Computed values

compound & symmetry & system & functional & remark & magnetic moment [μB/atom] & expt. \\
\hline
BaMn4O8 & R-3m & on the lattice of CaMn4O8 & WC & - & 0.77 & - \\
CuFeMn$_2$O$_6$ & R3, rhombohedral & - & HSE06 hybrid DFT & - & 0.10 & - \\
MgCuFeF$_6$ & P321, trigonal & - & PBE+U & - & 0.56 & - \\
Li$_2$HfCoP$_2$ & P$\bar{4}$m2, tetragonal & - & SCAN & - & 0.17 & - \\
Co$_2$Pd & P$\bar{6}$m2, hexagonal & - & DFT (PBE) & - & 1.28 & - \\
Cu$_2$Re$_2$PAs & P4mm, tetragonal & constrained to the Cu$_2$Mn$_2$PAs lattice & r2SCAN meta-GGA & - & 0.00 & - \\
ZnNi2O4 & Imma & - & r2SCAN meta-GGA & - & 0.12 & - \\
TiVO$_4$ & Cmmm, orthorhombic & (001) plane strained biaxially by +1% & DFT-LDA & - & 0.16 & - \\
Co$_3$Mn & Pm$\bar{3}$m, cubic & - & DFT (PBEsol) & doubtful & 0.31 & Co0.75Mn0.25 (alloy, Fm-3m): saturation moment per atom 0.5 μB (magnetisation) \\
NaVO2 & R-3m & - & DFT (PBEsol) & not the ground state & 0.50 & - \\
MnSe & P6$_3$/mmc, hexagonal & constrained to the MnTe lattice & DFT (PBE) & - & 2.30 & - \\
Fe$_7$O$_8$ & R$\bar{3}$m, rhombohedral & - & DFT (PBEsol) & - & 0.29 & - \\
MnGe & P213 & -0.75% biaxial strain in the (001) plane & DFT (PBEsol) & - & 0.91 & unstrained MnGe (cubic B20 (FeSi type), P213): saturation moment per atom 1 μB (ceramic, high-field magnetisation) \\
WRuIrCo & Pmmm, orthorhombic & constrained to the NbRuIrCo lattice & r2SCAN meta-GGA & - & 0.00 & - \\
Ba$_2$ZrRuO$_6$ & C2/m, monoclinic & constrained to the Sr$_2$ZrRuO$_6$ lattice & DFT (PBE) & - & 0.20 & - \\
MgCoVO$_4$ & Pnma, orthorhombic & - & r2SCAN meta-GGA & - & 0.00 & - \\
Fe2Pd7Cu19 & P4mm & - & DFT (PBE) & - & 0.23 & - \\
FeCoNi$_2$ & Pmmm, orthorhombic & constrained to the FeCoPt$_2$ lattice & DFT (PBEsol) & - & 1.54 & - \\
TiV3O8 & Cm & -3.6% biaxial strain in the (001) plane, other dimensions held & DFT-LDA & - & 0.25 & - \\
Fe$_2$Pb & P6$_3$/mmc, hexagonal & - & BLYP & - & 1.49 & - \\
NiO & R$\bar{3}$m, rhombohedral & shear strain of +1.8% between the [1$\bar{1}$00] and [0001] directions & DFT (PBEsol) & - & 0.00 & - \\
Eu2CdZn & P4/mmm & at 3 GPa & RPBE & - & 3.56 & - \\
MnGe$_4$Se$_2$Te$_3$ & I4mm, tetragonal & - & DFT (PBE) & - & 0.49 & - \\
Hf$_2$VN$_3$ & P2/m, monoclinic & - & HSE06 hybrid DFT & - & 0.39 & - \\
MgCd$_2$CuO$_4$ & R3m, rhombohedral & - & DFT (PBEsol) & - & 0.07 & - \\
SbFeO$_3$ & R3m, rhombohedral & uniaxially strained by +4.5% along [1$\bar{1}$00] & LAK & - & 0.99 & - \\
K$_2$MnCoF$_6$ & P4/mmm, tetragonal & - & HSE06 hybrid DFT & not the ground state & 0.80 & - \\
Ca2Fe2ZnSn6 & Cmcm & - & DFT (PBE) & - & 0.00 & - \\
orthorhombic Co$_2$Si & - & spins antiparallel between neighbouring (010) planes & DFT (PBE) & - & 0.00 & - \\
CdCrB$_3$O$_7$ & Cmme, orthorhombic & - & r2SCAN meta-GGA & - & 0.00 & - \\
Eu$_2$Os$_3$Al$_{10}$ & P4/mbm, tetragonal & - & PBE+U & - & 0.00 & - \\
Na$_2$MnFeO$_3$ & P2$_1$2$_1$2$_1$, orthorhombic & - & PBE+U & - & 0.14 & - \\